First-principles data

| Compound | Space group | Case | measured | Theory | Result |
|---|---|---|---|---|---|
| Fr$_4$OCl$_2$ | I4/mmm | (100) slab, 14.5 Å thin film | - | BLYP | EA 1.60 eV |
| CoPdAu$_2$Ni$_3$ | Imm2 | - | - | HSE | magnetic moment 0.74 μB per atom |
| Zr$_2$TiSe$_3$Te$_3$ | Cm | point defect $\mathrm{Bi_{Se}}$ (next to 3 Zr), 1/9 substitution | - | r2SCAN+D3(BJ) | unit-cell edge length a 14.42 Å; lattice constant b 3.817 Å; lattice constant c 9.366 Å; average distance from the dopant site to its 3 nearest neighbors 2.990 Å; relative change in volume per atom 0.027 % |
| SrMnPdAs$_2$ | I$\bar{4}$m2 | - | - | HSEsol | highest spin magnetic moment among all atomic sites 4.144 μB |
| Ag4Br3I | I-42m | - | AgBr0.75I0.25 (alloy, Fm-3m): band gap = 2.45 eV (4.2 K, analysis of the indirect optical absorption edge) | RS-DDH | calculated widest gap in the density of states around E$_F$ 2.794 eV; calculated HOMO-LUMO energy gap ΔE$_{HL}$ 2.794 eV |
| Ce3AlC | Pm-3m | Sn substituting for Al, 1 in 8 | - | GGA-PBEsol | density of electronic states g(E) within roughly 0.4 eV on either side of the Fermi level 2.820 states/eV per atom; degree of spin polarisation around E$_F$ 24.99 %; net spin magnetisation per cell 9.551 μB; highest spin magnetic moment among all atomic sites 0.316 μB |
| Y$_3$NiCu$_2$Al$_3$ | P31m | point defect $\mathrm{Cu_{Y}}$[0], 27-atom simulation cell | - | HSE | density of electronic states g(E) within roughly 0.4 eV on either side of the Fermi level 0.543 states/eV per atom |
| Mn$_3$WO$_6$ | R3 | point defect $\mathrm{V_{Mn}}$[0] (site 1 of 3), 40-atom simulation cell | - | HSE | calculated widest gap in the density of states around E$_F$ 2.264 eV; calculated HOMO-LUMO energy gap ΔE$_{HL}$ 2.264 eV; net spin magnetisation per cell 23 μB; highest spin magnetic moment among all atomic sites 4.412 μB |